1. In2GaAlN4 (space group Pc, No. 7), +1.6% biaxial strain in the (001) plane: GFN1-xTB (tight binding) volume 15 Å³/atom
2. As2S3 (space group C2/m): PET-OMat-S+D3(BJ) (machine-learned potential) volume 21 Å³/atom [measured: As2S3 (P21/c): volume 23.14 Å³/atom (diffraction)]
3. LiBaBiTeO6 (space group F-43m): LDA+U volume 12 Å³/atom
4. Ga5P4As (space group Cm, No. 8): GFN1-xTB (tight binding) volume 23 Å³/atom
5. Sc2InAlN4 (space group Cmmm, No. 65): MACE-MPA-0 (machine-learned potential) volume 11 Å³/atom
6. AlGaS3 (space group C2/m, No. 12): PBEsol volume 19 Å³/atom
7. RhNi2AgAl4 (space group P4/mmm, No. 123): PET-OMat-S (machine-learned potential) volume 14 Å³/atom
8. CoCuSn2 (space group P-3m1, No. 164), -2.4% biaxial strain in the (11-20) plane: optB86b-vdW volume 17 Å³/atom